First-principles data

Calculations on YIn$_{4}$N$_{5}$ in R$\bar{3}$m, rhombohedral with r2SCAN yield a calculated least direct gap of 0.93 eV.
With HSE06, we obtain for C-type GaP$_{3}$O$_{9}$ a calculated least direct gap of 7.29 eV.
With HSE06, we obtain for rhombohedral BaCN$_{2}$ a calculated least direct gap of 3.27 eV.
Calculations on K2AuBi in Cmcm with HSE06 yield a calculated least direct gap of 1.58 eV and a calculated band gap with spin-orbit coupling of 1.35 eV.
Calculations on Sr$_{3}$NiO$_{4}$ in I4/mmm, tetragonal with r2SCAN+U yield a calculated least direct gap of 2.84 eV.
Experiment gives Bi2Zr2O7 (defect fluorite, Fm-3m) a band gap of 2.27 eV (powder, UV-Vis-NIR diffuse reflectance). With HSE06, we obtain for Bi$_{2}$Zr$_{2}$O$_{7}$ in Fd$\bar{3}$m, cubic a calculated least direct gap of 4.03 eV and a calculated band gap with spin-orbit coupling of 3.45 eV.
Calculations on AgAlO$_{3}$ in Pmma, orthorhombic with HSE06 yield a calculated least direct gap of 2.00 eV and a calculated band gap with spin-orbit coupling of 1.84 eV.
Calculations on CaMnHf$_{2}$Se$_{6}$ in Fdd2, orthorhombic with r2SCAN yield a calculated least direct gap of 1.43 eV.
Calculations on orthorhombic BeAlBO4 in Pnma with HSE06 yield a calculated least direct gap of 9.32 eV.
With HSE06, we obtain for Nd$_{2}$ZrVO$_{6}$ in P2$_{1}$/c, monoclinic (remark: 4f levels left out) a calculated least direct gap of 2.38 eV.
With r2SCAN, we obtain for CsLiGe$_{2}$ in Fd$\bar{3}$m, cubic a calculated least direct gap of 0.72 eV.
With HSE06, we obtain for Ga$_{3}$As$_{2}$P in Imm2, orthorhombic a calculated least direct gap of 1.71 eV, a density of 4.90 g/cm³ and an energy above competing phases of 6 meV/atom.